DFT results

| Crystal | Symmetry | System | Functional | Remark | Result | expt. |
|---|---|---|---|---|---|---|
| HT-TiPtGe | - | (001)-plane biaxial strain: -2.25%, cell clamped out of plane | DFT (r2SCAN) | doubtful: the average over energy may be far from the value at the Fermi level itself, and can even change the other way | density of states N(E) averaged over approximately EF ± 0.4 eV 0.365 states/eV per atom | - |
| CrSb2 (chromium diantimonide) | Pnn2, #34 | - | DFT (PBEsol) | - | density of states N(E) averaged over approximately EF ± 0.4 eV 0.424 states/eV per atom; largest atomic spin magnetic moment 2.478 μB | CrSb2 (orthorhombic marcasite, Pnnm): ordered moment 1.9 μB (for Cr, neutron diffraction) |
| AsO2 | Pmna | at 1.5 GPa | rev-vdW-DF2 | - | density of states N(E) averaged over approximately EF ± 0.4 eV 0.042 states/eV per atom | - |
| PtCo5Al6 | Cmmm | at 8 GPa | DFT (PBEsol) | - | density of states N(E) averaged over approximately EF ± 0.4 eV 0.501 states/eV per atom; spin polarization near EF 17.81 %; largest atomic spin magnetic moment 0.276 μB | - |
| RuCo2Ni2Si10 | R3m, #160 | at a pressure of 12 GPa | DFT (PBEsol) | - | density of states N(E) averaged over approximately EF ± 0.4 eV 0.253 states/eV per atom | - |
| Au4SnGeSb2 | P2/m, #10 | - | hybrid DFT (HSE06) | - | density of states N(E) averaged over approximately EF ± 0.4 eV 0.355 states/eV per atom | - |
| TiSn3S4Te4 | C2, #5 | -0.75% biaxial strain parallel to (100) | DFT (r2SCAN) | - | density of states N(E) averaged over approximately EF ± 0.4 eV 0.344 states/eV per atom; strain energy Es 0.391 meV per atom; mean in-plane stress (negative in compression) -0.278 GPa | - |
| NbMo3Se7Te | P3m1, #156 | -2% biaxial strain parallel to (0001) | r2SCAN+D3(BJ) | - | density of states N(E) averaged over approximately EF ± 0.4 eV 0.303 states/eV per atom; strain energy Es 12.12 meV per atom; mean in-plane stress (negative in compression) -4.507 GPa | - |
| LaCuSb2O7Cl | P4/mmm, #123 | - | PBEsol+SOC | doubtful: the average over energy may be far from the value at the Fermi level itself, and can even change the other way | density of states N(E) averaged over approximately EF ± 0.4 eV 0.477 states/eV per atom | - |
| SnSi4C | P3m1, #156 | - | rev-vdW-DF2 | - | density of states N(E) averaged over approximately EF ± 0.4 eV 0.223 states/eV per atom | - |
| Co6BSnPb | P4/nmm, #129 | - | DFT (PBEsol) | - | density of states N(E) averaged over approximately EF ± 0.4 eV 1.284 states/eV per atom; spin polarization near EF -23.07 %; largest atomic spin magnetic moment 0.414 μB; ΔE vs. F-43m order -4.259 meV per atom | - |
| Hf2TiPd2Ni2Sb4 | Pm, #6 | - | BLYP | - | density of states N(E) averaged over approximately EF ± 0.4 eV 0.414 states/eV per atom | - |
| NiTi | P31m, #157 | at a pressure of 8 GPa | DFT (LDA) | - | density of states N(E) averaged over approximately EF ± 0.4 eV 1.114 states/eV per atom; largest atomic spin magnetic moment 0.001 μB | - |
| Hf2Ta3Al6 | Cmmm | - | optB88-vdW | - | density of states N(E) averaged over approximately EF ± 0.4 eV 0.528 states/eV per atom | - |
| Hf5In11 | P4mm | - | DFT (PBEsol) | - | density of states N(E) averaged over approximately EF ± 0.4 eV 0.411 states/eV per atom | - |
| MnH2 (manganese dihydride) | I4/mmm, #139 | at a pressure of 15 GPa | MS-B86bl | not the ground state | density of states N(E) averaged over approximately EF ± 0.4 eV 0.392 states/eV per atom; largest atomic spin magnetic moment 2.421 μB | - |